Calculated properties

With DFT-r2SCAN, we obtain for a Ga$_4$HgAs$_4$S(11-20) slab in R3m an ionization potential (IP) of 5.40 eV.

Calculations on Zr$_2$Hf$_2$O in P4/mmm with r²SCAN+rVV10 yield a modulus of elasticity in shear of 80 GPa and a Young's modulus E of 202 GPa.

Calculations on the (100) surface of VSCl in C2/m with r²SCAN+rVV10 yield an ionization potential (IP) of 5.79 eV.

With DFT-r2SCAN, we obtain for a dilute O solute in AlTi3N4 in Pm-3m a N-site substitutional solution enthalpy of O of -4.54 eV, a N-site substitutional solution enthalpy of O at solute saturation of 0.69 eV and a volume change per O atom substituting for N of 1.0 Å^3.

With DFT-r2SCAN, we obtain for Mn$_5$B$_3$ in I4/mcm a lowest energy change on exchanging the positions of two dissimilar atoms of 3.76 eV.

Calculations on an Au$_2$SrO$_4$(121) slab in I4$_1$/a with band alignment in G0W0 (on r²SCAN's bands) (remark: about 0.4 eV more on a face of like energy) yield an ionisation potential of the most stable crystal face from one-shot GW of 7.06 eV and an EA (G0W0, most stable surface) of 3.71 eV.

Calculations on a M'-type thulium tantalate(010) slab with r²SCAN+rVV10 (remark: 4f levels left out) yield an electron affinity at the semilocal level of 3.50 eV and a semi-local DFT ionization potential (IP) of 8.08 eV.

Calculations on MgB$_2$C$_2$ in I4/mcm with DFT-HSE06 yield a calculated minimum direct band gap of 2.02 eV.

With DFT-r2SCAN, we obtain for Co2Ni6Cu3 in R-3m a mean E$_{vac}$ for a set of vacancies of 1.48 eV.

With DFT-r2SCAN, we obtain for a ZnFe(101) slab in P4/mmm a r²SCAN ΔE$_{ads}$(O) of -0.561 eV.

With DFT-r2SCAN, we obtain for an AuPd$_2$Mg(114) slab in I4/mmm a work function of 4.58 eV.

With DFT-r2SCAN, we obtain for Al$_2$InAu$_6$ in C2/c a modulus of elasticity in shear of 22 GPa and a Young's modulus E of 61 GPa.

Calculations on Mo$_5$Ta$_7$ in P4/mmm with DFT-r2SCAN yield a total magnetic moment per atom of 0.00 μ_B/atom.

Calculations on the (110) surface of BeTe in F-43m with G₀W₀@r²SCAN, with the vacuum from r²SCAN yield an electron affinity from one-shot GW of 3.14 eV and an ionisation potential of the most stable crystal face from one-shot GW of 6.40 eV.

Calculations on H$_{\mathrm{i}}$ in As2 Fe1 V1 in P2$_1$/m with DFT-r2SCAN yield a H binding energy (one added atom) of -0.60 eV, a ΔV on adding one H atom of -1.4 Å^3, a change in total magnetic moment of the cell on adding one H atom of 0.20 μB and a loss of net moment upon insertion of a single hydrogen atom of -0.20 μB.

With r²SCAN+rVV10, we obtain for the (10-1) surface of Ca35ZrN12Te18 in P1 a surface energy σ of 0.83 J/m².

With DFT-r2SCAN, we obtain for ScGeSi in Cmcm a formation energy from the elements of -0.55 eV atom⁻¹.

Calculations on Zr2N in P-3m1 with DFT-r2SCAN (remark: the magnetic order is undecided) yield a largest atomic magnetic moment of 0.08 μB, a μ$_{0M}$ of 0.13 T and a spin polarization ratio at the Fermi energy (absolute value) of 41 %.

With DFT-r2SCAN, we obtain for a W$_3$Ta$_5$(112) slab in P4/mmm a surface energy σ of 3.15 J/m².

With DFT-r2SCAN, we obtain for TaTiN in P2/m a K$_0$ of 252 GPa.

With DFT-r2SCAN, we obtain for a V$_{\mathrm{O}}^{0}$ center in PaSr$_3$O$_6$ in R-3 a M$_{tot}$(with vacancy) − M$_{tot}$(pristine) of -2.06 μB.

With r²SCAN+rVV10, we obtain for SnZnAsP in Cc a total magnetic moment per atom of 0.00 μ_B/atom.

With PET-MAD, by classical dynamics, we obtain for AlPt$_6$Ge in I-42m (temperature: 1600) an average coefficient of linear thermal expansion between 300 K and 1600 K from MD simulations using a universal machine-learning potential of 17.2 10⁻⁶/K.

Calculations on the (10-14) surface of Mg2Ni3P in R-3m (no spin) with r²SCAN+rVV10 yield a surface energy σ of 1.81 J/m².

Calculations on an α-lanthanum sulfide(013) slab with DFT-r2SCAN yield an adsorption energy of intact H$_2$ (r²SCAN) of -0.11 eV.

Calculations on Cr$_2$MgF$_{12}$ in R-3 with r²SCAN+rVV10 yield a modulus of elasticity in shear of 17 GPa and a Young's modulus E of 41 GPa.

Calculations on CuAgSe$_2$ in P4$_2$/ncm with DFT-HSE06 yield a calculated minimum direct band gap of 1.63 eV and a calculated E$_g$^SOC of 0.81 eV.

Calculations on Cr8Ru in I4/mmm with r²SCAN+rVV10 yield a largest atomic magnetic moment of 2.43 μB, a μ$_{0M}$ of 0.00 T, a spin polarization ratio at the Fermi energy (absolute value) of 0.00 % and an energy of the lowest non-ferromagnetic order relative to the ferromagnetic state of -232 meV per magnetic atom.

With r²SCAN+rVV10, we obtain for sodium chloride a modulus of elasticity in shear of 18 GPa and a Young's modulus E of 45 GPa. Experimentally, it has a shear modulus of 14.6 GPa and a Young's modulus of 40 GPa (polycrystal, hot forged).

With DFT-r2SCAN, we obtain for HgBa$_2$O$_3$ in R-3m a modulus of elasticity in shear of 11 GPa and a Young's modulus E of 32 GPa.

Calculations on an Al$_5$Pd$_2$Zr(114) slab in I4/mmm with DFT-r2SCAN yield a surface energy σ of 1.52 J/m².

Calculations on VBe$_{15}$O$_{16}$ in P1 with DFT-r2SCAN yield an average volume per atom of 7.2 A^3/atom.